Simulation summary

orthorhombic PtTiSc (space group Pnma, #62) / r2SCAN meta-GGA / shear modulus: 46 GPa / E: 125 GPa
trigonal CaNaC9 (space group P-3m1, #164), compare: mixture / RPBE against the same mixture / ΔE_RPBE vs. competing-phase mixture: 57 meV atom⁻¹
tetragonal OsMn3 (space group P4/mmm, #123) / r2SCAN meta-GGA / formation energy: -0.08 eV/atom
orthorhombic ZrBaF6 (space group Cmme, #67) / r2SCAN meta-GGA / mass per unit volume: 4.74 g cm⁻³ / formation energy with respect to competing phases: 9 meV atom⁻¹ / cohesive energy E_c: 5.79 eV/atom
orthorhombic PtPdNi4 (space group Amm2, #38) / r2SCAN meta-GGA / formation energy: -0.04 eV/atom
trigonal MnNiCs2Cl6 (space group P-3m1, #164) / r2SCAN+U+rVV10 / volume: 26.8 Å^3/atom
rhombohedral EuBa2SbO6 (space group R-3, #148) / the free ion's multiplets / μ_eff (free f ion, 300 K): 3.1 μB
orthorhombic BaGeO2Te (space group Pma2, #28) / r2SCAN+rVV10 / theoretical minimum direct band gap: 1.79 eV
monoclinic Cr8CdCa3O16 (space group Pm, #6) / r2SCAN+U / largest local moment: 2.45 μB / spontaneous magnetization: 0.00 T / E(lowest non-FM order) − E(FM): -5 meV per magnetic atom
orthorhombic NiCs2Sb2 (space group Cmcm, #63) / r2SCAN meta-GGA / magnetization M: 0.00 μB per atom
inverse Heusler AlCuFe2 / r2SCAN meta-GGA / largest local moment: 2.81 μB / spontaneous magnetization: 1.20 T / absolute spin polarisation at the Fermi level: 31 % / E(lowest non-FM order) − E(FM): 51 meV per magnetic atom; vs experiment: saturation moment per atom 0.825 μB (polycrystal, 5 K, SQUID magnetometry at 5 T)
M-TaYO4 (space group C2/c, #15) / HSE06 hybrid DFT / volume: 12.2 Å^3/atom; vs experiment: TaYO4 (P2/c): volume 12.22 Å³/atom (diffraction)
cubic HgK2Br4 (space group Fd-3m, #227) / HSE06 hybrid DFT / theoretical E_g: 3.43 eV
orthorhombic FeBaON (space group Cmce, #64) / r2SCAN meta-GGA / magnetization M: 0.00 μB per atom
triclinic Tl3POS3 (space group P-1, #2) / r2SCAN meta-GGA / mass per unit volume: 6.05 g cm⁻³ / cohesive energy E_c: 3.45 eV/atom
trigonal V3K3O8 (space group P-3m1, #164) / r2SCAN+U / formation energy: -2.45 eV/atom
tetragonal AlInCdTe4 (space group I-4, #82) / HSE06 hybrid DFT / volume: 34.4 Å^3/atom
tetragonal In4Sr (space group I4/mmm, #139) / r2SCAN meta-GGA / formation energy: -0.41 eV/atom
cubic NaKCsSb (space group F-43m, #216) / r2SCAN meta-GGA / theoretical E_g: 1.44 eV
tetragonal AlKSi2O6 (space group I4_1, #80) / r2SCAN0 / theoretical minimum direct band gap: 7.91 eV / mass per unit volume: 2.51 g cm⁻³ / formation energy with respect to competing phases: 8 meV atom⁻¹; vs experiment: AlKSi2O6 (leucite, I41/a): density 2.45 g/cm³ (specific gravity of mineral)
CsSiI3 (space group R3m) / r2SCAN meta-GGA / formation energy: -0.81 eV/atom
tetragonal Co2SrC2 (space group I4/mmm, #139) / r2SCAN meta-GGA / mass per unit volume: 6.22 g cm⁻³ / formation energy with respect to competing phases: 74 meV atom⁻¹ / cohesive energy E_c: 5.31 eV/atom / total density of states (TDOS) at E_F: 0.23 per eV per atom
tetragonal Nb5B2P (space group I4/mcm, #140) / r2SCAN meta-GGA / formation energy with respect to competing phases: -58 meV atom⁻¹ / total density of states (TDOS) at E_F: 0.21 per eV per atom
BaPbLaFeO6 (space group Pc) / r2SCAN+U / theoretical E_g: 1.82 eV
cubic Be2PtMn (space group Fm-3m, #225), transition: Curie / PBE force theorem, Monte Carlo / Curie temperature T_C from force-theorem exchange parameters: 463 K
monoclinic CsPH2 (space group P2_1/m, #11) / r2SCAN meta-GGA / mass per unit volume: 2.58 g cm⁻³ / formation energy with respect to competing phases: 7 meV atom⁻¹ / cohesive energy E_c: 2.56 eV/atom
K2CuAs (space group Cmcm) / HSE06 hybrid DFT / magnetization M: 0.00 μB per atom
KAu2 (space group Fd-3m) / DFT (PBE) / formation energy: -0.30 eV/atom
orthorhombic MgSiN2 (space group Pna21) / a fit to the RPA's screening (on r2SCAN's bands) / screening wavenumber: 1.39 Å⁻¹
tetragonal Au2PdO4 (space group I4_1/a, #88) / r2SCAN+rVV10 / magnetization M: 0.00 μB per atom
vanadinite (V3Pb5O12Cl) / r2SCAN+rVV10 / volume: 15.9 Å^3/atom; vs experiment: volume 16.16 Å³/atom (diffraction)
hexagonal CuBaSb (space group P6_3/mmc, #194) / r2SCANh / volume: 29.2 Å^3/atom